KLi2WO3F3 [P3, No. 143] / r²SCAN+rVV10 / B_0: 39 GPa
ferric oxyhydroxide [Pca21, No. 29] / r²SCAN+rVV10 / B_0: 166 GPa; vs observed: FeO(OH) (phase not stated): bulk modulus = 111 GPa
Sr-Eu-Ga compound Sr2EuGa6 [P6/mmm, No. 191] / DFT-r2SCAN / B_0: 49 GPa
lanthanum bismuth hydride La2BiH3 [P-3m1, No. 164] / DFT-r2SCAN / B_0: 61 GPa
potassium tetrafluoroindate [Cmc21, No. 36] / DFT-r2SCAN / B_0: 25 GPa
Ti2NiB2 [Immm] / DFT-r2SCAN / B_0: 224 GPa
LaNiPt4 [P-6m2] / DFT-PBE / B_0: 172 GPa
Y-Cu-Sn compound YCuSn [P63/mmc, No. 194] / DFT-r2SCAN / B_0: 80 GPa
Rh-Ir-Be compound RhIrBe2 [I4/mmm, No. 139] / DFT-r2SCAN / B_0: 247 GPa
thallium lead selenide Tl2Pb2Se3 [R-3m, No. 166] / r²SCAN+rVV10 / B_0: 32 GPa
cerium protactinium oxide CePa2O7 [R-3m, No. 166] / r²SCAN+U / B_0: 203 GPa
kagome Fe3Sn2 / DFT-r2SCAN / B_0: 82 GPa
CaP2N4 [I-4, No. 82] / DFT-r2SCAN / B_0: 140 GPa
LuFe2Si2 [I4/mmm] / DFT-PBE / B_0: 151 GPa
Gd2ScH3S3 [P-6m2, No. 187] / DFT-r2SCAN / B_0: 97 GPa
molybdenum technetium nitride Mo2Tc3N3 [P-6m2, No. 187] / DFT-r2SCAN / B_0: 359 GPa
rhenium osmium boride Re5Os2B4 [R3m, No. 160] / DFT-r2SCAN / B_0: 378 GPa
WC-type vanadium nitride / DFT-PBE / B_0: 334 GPa; vs observed: VN (Fm-3m): bulk modulus = 267.7 GPa (film, from elastic constants measured by line-focus acoustic microscopy)
Ca-Pd-Cd compound CaPdCd2 [Cmcm, No. 63] / DFT-r2SCAN / B_0: 62 GPa
cesium potassium bismuth chloride Cs2KBiCl6 [P21/c, No. 14] / r²SCAN+rVV10 / B_0: 19 GPa
NaZrO(AsO4) [C2/c, No. 15] / r²SCAN+rVV10 / B_0: 76 GPa
Yb-Au compound YbAu4 [I4/m, No. 87] / DFT-PBE / B_0: 98 GPa
A15 Nb3Si / DFT-r2SCAN / B_0: 185 GPa
mercury hafnium sulfide HgHfS2 [R-3m, No. 166] / r²SCAN+rVV10 / B_0: 29 GPa
strontium nickel ruthenium boride SrNiRuB2 [P4/nmm, No. 129] / DFT-r2SCAN / B_0: 78 GPa
TaNbCN [R3m, No. 160] / DFT-r2SCAN / B_0: 314 GPa
layered LiRhO2 / r²SCAN+rVV10 / B_0: 140 GPa
lead tantalum molybdenum oxide Pb2TaMoO6 [C2/m, No. 12] / r²SCAN+U / B_0: 175 GPa
niobium platinum silicide NbPtSi [Pnma, No. 62] / DFT-r2SCAN / B_0: 231 GPa
Zr-Pd-Au-In compound ZrPdAuIn [F-43m, No. 216] / DFT-r2SCAN / B_0: 146 GPa
Ga(SO4)F [Cm, No. 8] / r²SCAN+rVV10 / B_0: 53 GPa
magnesium titanium vanadium nitride MgTiV2N4 [P-3m1, No. 164] / DFT-r2SCAN / B_0: 275 GPa